How well do first-principles methods describe TlAgSe2 (P-31m)?

Volume: calculated: revTPSS 27.9 Å³/atom; vdW-DF3-opt2 28.2 Å³/atom; PBEsol 27.27 Å³/atom; vdW-DF2 33.41 Å³/atom; PBE0 43.06 Å³/atom; PBE 29.39 Å³/atom; optB88-vdW 29.02 Å³/atom; r2SCAN+D4 27.8 Å³/atom; r2SCAN 28.27 Å³/atom; HSE06 28.19 Å³/atom; AM05 27.71 Å³/atom; revPBE 30.7 Å³/atom; B3LYP 61.4 Å³/atom; optB86b-vdW 28.22 Å³/atom | expt.: 28.01 Å³/atom (diffraction)
Lattice constant c: calculated: OFR2 7.335 Å; revTPSS 7.379 Å; vdW-DF-cx 7.473 Å; HSE06 7.324 Å; PBEsol 7.325 Å; HSE06+D3 7.307 Å; BEEF-vdW 7.639 Å | expt.: 8.25 Å (298 K)
Lattice constant a: calculated: vdW-DF-cx 10.12 Å; HSE06+D3 10.03 Å; HSE06 10.33 Å; revTPSS 10.24 Å; BEEF-vdW 10.56 Å; OFR2 10.19 Å; PBEsol 10.17 Å | expt.: 9.7 Å (298 K)